formula	space group	system	functional	remark	result	observed
I-Cu2WS4	I-42m	-	r²SCAN+rVV10	-	net magnetization 0.00 Bohr magnetons per atom	-
EuOI	P4/nmm, no. 129	-	the Hubbard-I limit (on PBEsol, with multiplets scaled to measurement)	-	valence-band-to-4f charge-transfer energy 2.5 eV; Ln valence from DFT+Hubbard-I 3	-
ordered W₀.₅Mo₀.₅B	Amm2, no. 38	(0 0 1) surface plane	r2SCAN meta-GGA	-	surface energy 2.72 J m⁻²	-
K₂P₃	Fddd, no. 70	-	evGW0 from r²SCAN	-	minimum direct band gap (evGW0) 2.51 eV	-
Li5TiP3	Imm2	-	r2SCAN meta-GGA	-	atomic volume 16.8 A^3/atom	-
Ga₂AuLa	Cmcm, no. 63	-	r²SCAN+rVV10	-	atomic volume 21.7 A^3/atom	-
LaCu3Fe4O12	Im-3	-	r²SCAN+U	-	formation energy -1.62 eV per atom	-
low-cristobalite GaPO₄	-	-	r2SCAN meta-GGA	-	ρ_calc 3.27 g/cc; energy relative to competing phases 8 meV atom⁻¹; cohesive energy of the solid 5.24 eV per atom	density = 3.26 g/cm³ (orthorhombic (pseudotetragonal), metastable modification, X-ray density)
CrCoO₄	Cmcm, no. 63	-	r2SCAN meta-GGA	-	net magnetization 0.00 Bohr magnetons per atom	-
PbKO₂F	P4/mbm, no. 127	-	HSE06 hybrid DFT	-	calculated energy gap 0.62 eV	-
MnPS3	C2/m	-	r²SCAN+rVV10	-	ρ_calc 2.96 g/cc; energy relative to competing phases -90 meV atom⁻¹; cohesive energy of the solid 3.92 eV per atom	-
Ba₂MgC₄O₁₀	P-1, no. 2	-	PBE0	-	atomic volume 13.0 A^3/atom	-
Sc₃Bi₂Na₂F₁₇	P-1, no. 2	-	HSE06 hybrid DFT	-	calculated minimum vertical gap between the valence and conduction bands 6.57 eV	-
AuFeK₂F₆	Fm-3m, no. 225	transition: Néel	r²SCAN+U fit to orders, mean field	-	Néel temperature in the mean-field approximation from a fit to the energies of magnetic configurations 57 K	-
AgLiF₄	P2₁/c, no. 14	-	r²SCAN+rVV10	-	ρ_calc 4.39 g/cc; energy relative to competing phases 11 meV atom⁻¹; cohesive energy of the solid 3.29 eV per atom	-
ZrP2	Pnma	-	DFT (PBE)	-	net magnetization 0.00 Bohr magnetons per atom	-
Cd2TiGeO6	R-3	-	HSE06 hybrid DFT	-	calculated minimum vertical gap between the valence and conduction bands 4.05 eV; ρ_calc 6.91 g/cc; energy relative to competing phases 78 meV atom⁻¹	-
HgCsBr₂Cl	P4/mbm, no. 127	-	r²SCAN+rVV10	-	ρ_calc 5.26 g/cc; energy relative to competing phases 10 meV atom⁻¹; cohesive energy of the solid 2.44 eV per atom	-
CaBe5N4	I-4	-	HSE06 hybrid DFT	-	calculated energy gap 3.99 eV	-
ordered AgTe₀.₆₂₅Se₀.₃₇₅	P1, no. 1	-	DFT (PBE)	-	net magnetization 0.00 Bohr magnetons per atom	-
TiCrS₂	P2₁/m, no. 11	-	r2SCAN meta-GGA	-	atomic volume 15.5 A^3/atom	-
C14 Laves phase Fe₂Ti	P6₃/mmc, no. 194	-	DFT (PBE)	-	atomic volume 12.7 A^3/atom	volume = 12.89 Å³/atom (diffraction)
Mn₄NCl₅	I-4, no. 82	-	r²SCAN+U+rVV10	-	ρ_calc 2.84 g/cc; energy relative to competing phases 151 meV atom⁻¹	-
CoBe₂O₃	Cmc2₁, no. 36	-	r²SCAN+U	-	volume magnetization μ0M 0.00 T; energy advantage of parallel spin alignment over the best alternative arrangement -2.8 meV per magnetic atom	-
BeCl₂	I2₁3, no. 199	-	r2SCAN meta-GGA	-	calculated energy gap 7.64 eV	-
YLiSe₂	P3m1, no. 156	-	HSE06 hybrid DFT	-	net magnetization 0.00 Bohr magnetons per atom	-
Be₃Ir₂Lu	P6/mmm, no. 191	-	r2SCAN meta-GGA	-	largest atomic magnetic moment 0.13 μB; volume magnetization μ0M 0.08 T; absolute value of the spin polarization at EF 32 %; energy advantage of parallel spin alignment over the best alternative arrangement 6 meV per magnetic atom	-
NbHfLuO₆	Pc, no. 7	-	HSE06 with spin-orbit coupling	-	offset of the lowest direct bandgap above the fundamental bandgap (HSE06 hybrid functional with spin–orbit interaction) 0.09 eV; decrease in the HSE06 bandgap on including SOC 0.01 eV	-
HfI₂Cl	Amm2, no. 38	-	the learned potential PET-MAD, at its own relaxed structure and not DFT's	-	volume V from ML-potential-only geometry optimization 38.02 A^3/atom; MLIP formation energy of the MLIP-relaxed structure -1.330 eV per atom; energy above the convex hull after relaxation with a machine-learned potential alone 15 meV atom⁻¹	-
PdB₂S₄	P4₂/mnm, no. 136	-	HSE06 hybrid DFT	-	calculated energy gap 1.87 eV	-
TiMn₃CaO₈	Cm, no. 8	-	r2SCAN meta-GGA	the magnetic order is undecided	net magnetization 0.08 Bohr magnetons per atom	-
UFe₂O₆	P-31m, no. 162	-	r²SCAN+U	-	largest atomic magnetic moment 3.98 μB; volume magnetization μ0M 0.00 T; energy advantage of parallel spin alignment over the best alternative arrangement -10 meV per magnetic atom	-